{"formula": "GeSb₂Se₂Te₂", "case": "two-dimensional (2D) nanosheet, -1% uniaxial strain in its plane, at right angles to a shortest lattice vector", "xc": "LDA", "remark": "doubtful", "ionisation energy [eV]": 4.54}
{"formula": "cubic Ga", "sg": "Im-3m, no. 229", "xc": "SevenNet-0 (machine-learned potential)", "cell volume per atom [Å³ per atom]": 19.1, "lab value": "Ga (Cmcm): volume 18.68 Å³/atom (257 K, diffraction)"}
{"formula": "GaAlSb2", "sg": "Cm", "xc": "LDA", "density [g/cc]": 5.035, "nearest-neighbor distance averaged over all atoms [Å]": 2.624, "cell parameter a [Å]": 22.25, "lattice constant b [Å]": 4.286, "unit-cell edge length c [Å]": 7.060, "lattice parameter β (conventional cell) [°]": 90.00}
{"formula": "hexagonal Sc₂AlP₃", "sg": "P-6m2, no. 187", "case": "at 2.5 GPa", "xc": "r2SCAN", "cell volume per atom [Å³ per atom]": 17.9}
{"formula": "tetragonal KMnAs", "sg": "P4/nmm, no. 129", "xc": "PET-OMat-S (machine-learned potential)", "arithmetic mean of the Voigt and Reuss shear moduli [GPa]": 15.99, "Young's modulus (Voigt–Reuss–Hill average) [GPa]": 35.81, "isotropic Poisson ratio (VRH)": 0.120, "polycrystalline longitudinal sound velocity [km/s]": 3.231, "speed of sound (shear waves, polycrystal) [km/s]": 2.124, "Debye temperature from elastic constants [K]": 232.6}
{"formula": "α-Ti", "xc": "MACE-MPA-0 (machine-learned potential)", "remark": "without LO-TO splitting", "highest-frequency Γ mode without LO–TO splitting [1/cm]": 115}
{"formula": "CdF₂", "case": "two-dimensional (2D) nanosheet, +3.2% uniaxial strain along a shortest lattice vector, other dimensions held", "xc": "RPBE", "remark": "without LO-TO splitting", "highest-frequency Γ mode without LO–TO splitting [1/cm]": 306}
{"formula": "TiSiO4", "sg": "Pmc21", "xc": "r2SCAN", "remark": "doubtful", "electron band mass [m₀]": 2.16}